Calculated properties

At the DFT (PBEsol) level, ZrSi (zirconium monosilicide) [#65] shows a volume of 17.5 Å³ per atom. Experiment gives ZrSi (Cmcm) a volume of 17.49 Å³/atom (diffraction).

According to ωB97X, Ba3ZnP2O [#123] has a calculated band gap of 5.67 eV.

According to revTPSS, YTiBr6 (yttrium titanium bromide) [#225] has a magnetic moment of 0.12 μB per atom.

At the HSE06 hybrid DFT level, BaYNaTe3 (barium yttrium sodium telluride) [#63] shows a calculated smallest direct gap of 1.787 eV.

At the r2SCAN meta-GGA level, beta-gallium(III) selenide [#9] shows a lattice constant a of 6.720 Å, a lattice constant b of 11.81 Å, a lattice constant c of 6.690 Å, a density of 4.970 g/cm³, a mean distance to the nearest neighbour of 2.386 Å and a β of the conventional cell of 108.6 °. As measured, it has a = 6.661, b = 11.652, c = 6.649 Å (X-ray powder diffraction, on the paper's own axes).

According to EAM (force field), intermetallic Ag5Ni4 [#139] has a bulk modulus of 104 GPa.

At the r2SCAN meta-GGA level, V2TaNbO8 [Cmm2] (no spin) shows a density of states within about 0.4 eV of the Fermi level of 0.559 states/eV per atom and an energy relative to the ferromagnetic start of 861.4 meV per V atom.

At the SevenNet-0 (machine-learned potential) level, Ca2TaCo4Si3 (calcium tantalum cobalt silicide) [#115] shows an elastic constant C44 of 46.40 GPa, a Poisson's ratio (Hill average) of 0.350, a longitudinal speed of sound in a polycrystal of 5.364 km/s, a transverse speed of sound in a polycrystal of 2.575 km/s and an elastic Debye temperature of 344.2 K.